First-principles data

According to r2SCAN+rVV10, monoclinic TlAuBr4 (C2/m, #12) has a V/N of 32 Å^3/atom. According to r2SCAN+rVV10, Rh2NiAl3 (P2/m) has a V/N of 13 Å^3/atom. According to GGA-PBEsol, tetragonal Sn2InMg7 (I4/mmm, #139) has a V/N of 24 Å^3/atom. According to r²SCAN, monoclinic PtPdTi10 (C2/m, #12) has a V/N of 16 Å^3/atom. At the r2SCAN+rVV10 level, monoclinic PtSnZrSe4S2 (Cm, #8) shows a V/N of 24 Å^3/atom. At the PET-OMat-S (machine-learned potential) level, body-centered cubic V shows a V/N of 13 Å^3/atom. Measurements on V (Im-3m) find a volume of 13.88 Å³/atom (diffraction). According to r²SCAN, ZrV2Ga4 (I4/mmm) has a V/N of 15 Å^3/atom. According to HSE, CuCd2GaTeS3 (Cm) has a V/N of 24 Å^3/atom.